Computed values

| compound | space group | case | method | remark | result | observed |
|---|---|---|---|---|---|---|
| rhombohedral ordered Mg₀.₄Zn₀.₆O | R3m, rhombohedral | - | r2SCAN | - | hole mass (harmonic mean over directions) 0.908 m_e | - |
| VTaSi2 | Pmmm | - | LDA | - | density of states within about 0.2 eV of the Fermi level 0.594 states/eV per atom; mean Fermi velocity 5.283 10⁵ m/s | - |
| trigonal ordered Cd₀.₂₅Mg₀.₇₅S₀.₇₅Te₀.₂₅ | P3m1, trigonal | under biaxial strain of +2% in the (0001) plane | r2SCAN | - | strain normal to the (0001) plane -1.796 % | - |
| BiSbS₃ | - | sheet | PBEsol | - | theoretical smallest direct gap 1.268 eV | - |
| orthorhombic ZnBa₂Sb₂ | Ibam, orthorhombic | under biaxial strain of +1% in the (001) plane, other dimensions fixed | PBEsol | - | mean distance to the nearest neighbour 2.996 Å; shortest distance from Zn to its first shell of neighbours 2.766 Å; longest distance from Zn to its first shell of neighbours 2.766 Å | - |
| monoclinic Cd₃S₂Se | P2/m, monoclinic | under biaxial strain of -2.4% in the (001) plane, other dimensions fixed | PBE+SOC | - | theoretical band gap 0.00 eV | - |
| fluorite-type nickel disilicide | - | under biaxial strain of +1.5% in the (001) plane | GFN1-xTB (tight binding) | - | energy relative to the unstrained cell -0.223 meV/atom; mean in-plane stress, positive in tension 0.150 GPa | - |
| trigonal Ga₃InN₃As | P3m1, trigonal | under uniaxial strain of -1.2% in the [0001] direction | PBEsol | - | density of states within about 0.2 eV of the Fermi level 0.113 states/eV per atom; energy relative to the unstrained cell 1.369 meV/atom; uniaxial stress, positive in tension -2.197 GPa | - |
| rhombohedral ordered Si₀.₅Ge₀.₅ | R3̄m, rhombohedral | - | GFN1-xTB (tight binding) | - | volume 23.2 Å³ per atom | - |
| ordered Sn₀.₅Ge₀.₅Te | - | sheet | rev-vdW-DF2 | - | electron affinity 3.97 eV | - |
| tetragonal V₂BiYO₈ | I4̄m2, tetragonal | under biaxial strain of -3% in the (110) plane | CHGNet 0.3.0 (machine-learned potential) | - | volume 14.1 Å³ per atom | - |
| ReAg | Pm-3m | - | PET-OMat-S (machine-learned potential) | doubtful: the cell is unstable against strain in DFT | elastic constant C11 153.9 GPa; elastic constant C12 242.9 GPa; elastic constant C44 169.9 GPa | - |
| LaB6 | Pm-3m | - | revTPSS | - | volume 10.1 Å³ per atom | volume 10.26 Å³/atom (diffraction) |
| trigonal ordered Ga₀.₁₂₅Al₀.₈₇₅N | P3m1, trigonal | external pressure of 1.5 GPa | GLLB-SC | - | electron effective mass 0.35 electron masses | - |
| monoclinic FeTi₄S₈ | C2/m, monoclinic | external pressure of 10 GPa | GFN1-xTB (tight binding) | doubtful: it relaxed to a cell whose proportions differ from the given one's by over 8% | density of states within about 0.4 eV of the Fermi level 1.559 states/eV per atom | - |
| tetragonal InSc₂YP₄ | I4/mmm, tetragonal | - | PBEsol | - | density 4.344 g/cm³; mean distance to the nearest neighbour 2.700 Å; lattice constant a 5.429 Å; lattice constant c 10.83 Å; mean distance from the P site to its 6 nearest neighbours 2.712 Å | - |